Calculated properties

MoS10Ta2W2 in Cm, 2D slab, 1L by HSE06+D3(BJ) → calculated E_g (direct) 0.693 eV
Cu3La2O6Y (110) in C2/m, film 3.6 angstroms in thickness by hybrid DFT (HSE06) → calculated E_g (direct) 3.286 eV
BaLa2O6Sn (001) in P21/c, film 17.4 angstroms in thickness by DFT (r2SCAN) → calculated E_g (direct) 3.264 eV
Mg5S4Se (100) in I4/mmm, film 5.6 angstroms in thickness by hybrid DFT (HSE06) → calculated E_g (direct) 0.800 eV
Hf2PtNiSi2 in R3m by HSE12s → calculated E_g (direct) 1.699 eV, directional harmonic mean hole mass ⟨1/m_h*⟩⁻¹ 0.521 m0
Sn3O4 in P21/c by HSE06+D3 → calculated E_g (direct) 2.853 eV
BiLuO3 (11-20) in R3c, film 11.8 angstroms in thickness by hybrid DFT (HSE06) → calculated E_g (direct) 3.861 eV
CdS in R3m, (11-20) surface, 8.2 Å film by DFT (PBEsol) → calculated E_g (direct) 1.792 eV; vs experiment: bulk CdS (greenockite, P63mc): band gap 2.4 eV
BaZrN2, (100) film, about 10 Å thick, with Pb for the outermost Ba by DFT (r2SCAN) → calculated E_g (direct) 1.734 eV
Bi2Se2Te (100) in Immm, film 8.5 angstroms in thickness by HSE12s → calculated E_g (direct) 1.625 eV; vs experiment: bulk Bi2Se2Te (alloy, R-3m): band gap 0.25 eV (ARPES at 10-80 K)
CaAl2Se4 in I422, (100) surface, 11.2 Å film by GW (G₀W₀@r2SCAN) → calculated E_g (direct) 4.696 eV
Al2BiSb (110) in I-42d, film 17.7 angstroms in thickness by hybrid DFT (HSE06) → calculated E_g (direct) 1.490 eV
AlLaLu2O6 (010) in Pmn21, film 11.1 angstroms in thickness by hybrid DFT (HSE06) → calculated E_g (direct) 4.204 eV
Mg2SSe (110) in I-42d, film 8.2 angstroms in thickness by HISS → calculated E_g (direct) 4.458 eV
ClSbSe in P63mc, 2D slab, 1L by HSE06+D3 → calculated E_g (direct) 2.330 eV
rubidium silanide (110) in P21/m, film 14.0 angstroms in thickness by r2SCAN+D3(BJ) → calculated E_g (direct) 2.690 eV
MgO4SnZn2 (010) in Cm, film 6.7 angstroms in thickness by HSE12 → calculated E_g (direct) 3.563 eV
AsKO6Se in P312 by HSE12s → calculated E_g (direct) 5.576 eV
GaInN5Sc3 (010) in Imm2, film 9.0 angstroms in thickness by hybrid DFT (HSE06) → calculated E_g (direct) 2.067 eV
AlF6Ir in R-3 by hybrid DFT (HSE06) → calculated E_g (direct) 4.460 eV
Al2AsIn3Sb4 in I-4m2 by hybrid DFT (HSE06) → calculated E_g (direct) 0.711 eV
4H-silver iodide in P63mc, 2D slab, 2L by HSE06+D3 → calculated E_g (direct) 2.896 eV, directional harmonic mean hole mass ⟨1/m_h*⟩⁻¹ 0.526 m0; vs experiment: bulk AgI (wurtzite, P63mc): band gap 2.8 eV (300 K)
Ga2O6Sr3 (101) in I4/mmm, film 3.8 angstroms in thickness by DFT (PBEsol) → calculated E_g (direct) 2.085 eV
lanthanum(III) selenide (010) in P21/m, film 10.6 angstroms in thickness by DFT (PBEsol) → calculated E_g (direct) 1.229 eV; vs experiment: bulk La2Se3 (I-43d): band gap 2.3 eV
Ba2FN2 (010) in C2/c, film 8.2 angstroms in thickness by HSEsol → calculated E_g (direct) 0.683 eV
Bi2Se3 in R-3c, (0001) surface, 6.5 Å film by HSEsol → calculated E_g (direct) 1.460 eV; vs experiment: bulk Bi2Se3 (trigonal layered, R-3m): band gap 0.2 eV (optical measurement)
AlCoRuTi in F-43m by hybrid DFT (HSE06) → calculated E_g (direct) 0.799 eV
HfO6ScTa (100) in P42nm, film 4.8 angstroms in thickness by hybrid DFT (HSE06) → calculated E_g (direct) 5.667 eV
AgCsS3 in C2/c by hybrid DFT (HSE06) → calculated E_g (direct) 2.590 eV
LaAs2 in P21/c, (001) surface, 10.2 Å film by HISS+SOC → calculated E_g (direct) 1.083 eV
SSb2Se2 in R-3m by r2SCAN+D4 → calculated E_g (direct) 0.163 eV; vs experiment: SSb2Se2 (alloy, Pnma): band gap 1.25 eV (nanostructure, optical absorption)
LaTe4Tl5 (010) in C2/m, film 9.2 angstroms in thickness by hybrid DFT (HSE06) → calculated E_g (direct) 1.700 eV